With r2SCAN, we obtain for Nd2MnGaO6 in P2_1/c (remark: 4f moments left out; the magnetic order is undecided) a largest atomic moment of 3.28 μB, a magnetisation of 0.40 T and a lead of parallel spins over the best other order of -1 meV per magnetic atom. In experiments on Nd2MnGaO6 (alloy, Pnma), the ordered moment is 2.8 μB (for Mn, 5 K, neutron powder diffraction) and the saturation moment per atom is 0.608 μB (5 K, magnetometry in a 5 T field).
With r2SCAN, we obtain for the Hf2Ni2Pd(1 1 0) surface in I4/mmm (remark: on (110), O next to Hf, H to Hf and Pd) a barrier to splitting adsorbed H2O in r2SCAN of 0.22 eV and a transition-state energy for splitting H2O in r2SCAN of -0.868 eV.
With r2SCAN, we obtain for RaSrTa4N8 in P-31m a bulk modulus of 88 GPa.
Calculations on CaCu3Ir4O12 in Im-3 with r2SCAN (remark: the magnetic order is undecided) yield a largest atomic moment of 0.42 μB, a magnetisation of 0.05 T, a size of the spin polarisation at Fermi level of 74 % and a lead of parallel spins over the best other order of -2 meV per magnetic atom.
Calculations on ordered Hg0.5Zn0.5Te in P-4m2 with r2SCAN yield a share of the equilibrium shape on {001} of 12 %.
Calculations on WRu3In2 in Cmmm with r2SCAN yield a shear modulus of 94 GPa and a Young's modulus of 246 GPa.
With r2SCAN, we obtain for a neutral Ag vacancy in Na2AgP in P63/mmc (Ag-rich) a formation energy of 0.36 eV.
Calculations on CrPd23Sb12Te12 in R3 with r2SCAN yield a bulk modulus of 106 GPa.
With PBEsol, we obtain for the CuAsTe(2 0 1) surface in Pnma (remark: perhaps lowered by a distortion) a surface energy of 0.39 J/m².
Calculations on Heusler MgNi2In in Fm-3m with PBEsol yield a shear modulus of 44 GPa and a Young's modulus of 118 GPa.
Calculations on BiIn28Ga3O48 in P-1 with G0W0 with spin-orbit coupling yield a computed band gap of 2.02 eV.
With r2SCAN, we obtain for the RuBe7Ge8As16(1 -1 0) surface in P1 (remark: may be polar) a surface energy of 0.77 J/m².
With r2SCAN, we obtain for BiScSe3 in P2_1/m a density of 5.81 g/cm³, an energy above competing phases of 29 meV/atom and a cohesive energy of 3.95 eV/atom.
With r²SCAN+rVV10, we obtain for Ag3SnTe4 in I-42m a magnetic moment of 0.00 μB per atom.
With r2SCAN, we obtain for the Nb4W5(1 1 4) surface in I4/mmm a work function of 4.09 eV.
Calculations on CuAu6Al2 in Fmmm with r²SCAN+rVV10 yield a formation energy of -0.23 eV per atom.